Simulation summary

compound, space group, case, theory, calculated energy gap [eV], experiment
tetragonal BaPtPb3, I4mm, -, HSE06 hybrid DFT, 0.00, -
tetragonal PdNiAgSn, I-4m2, same cell size and shape as PdNiCuSn, HSEsol, 0.00, -
orthorhombic ordered InP0.75As0.25, Pmm2, -, sX-LDA, 0.78, -
Hf2TiNbN4, P2/m, -, HSE06 hybrid DFT, 0.00, -
trigonal ScGaAlN3, P3m1, -, DFT-LDA, 1.20, -
monoclinic K2PbHfTe4, P2/m, 1.5 GPa, DFT (PBEsol), 0.17, -
monoclinic Zr2PbGeS6Se2, Cm, 3 GPa, r2SCAN+D3(BJ), 0.57, -
monoclinic RbNaNb2O6, Pm, same cell size and shape as KNaNb2O6, HSE06 hybrid DFT, 3.35, -
cubic Ba2GaNbO6, Fm-3m, -, DD-RSH-CAM+SOC, 6.05, -
cubic RuTe2, Pa-3, 2 GPa, HSEsol, 0.66, "RuTe2 (Pa-3) at ambient pressure: band gap = 0.39 eV (single crystal, optical absorption)"
tetragonal SrCd2PtPb, I4mm, same cell size and shape as SrMg2PtPb, HSE06 hybrid DFT, 0.00, -
tetragonal AgCd2GaS4, I-42m, -, HSE06 hybrid DFT, 2.13, "AgCd2GaS4 (orthorhombic, Pmn21): optical gap = 2.15 eV (300 K)"
orthorhombic ordered In0.5Ga0.5Se, Pmn21, -, HSE12s, 1.35, -
orthorhombic Ga2TaNbO8, Cmmm, -, HSE06 hybrid DFT, 3.30, -
hexagonal ordered Zr0.5Ti0.5Al3, P-6m2, -, LDA (VWN), 0.00, -
rhombohedral NbTiCN, R3m, 7.5 GPa, HSE06 hybrid DFT, 0.00, -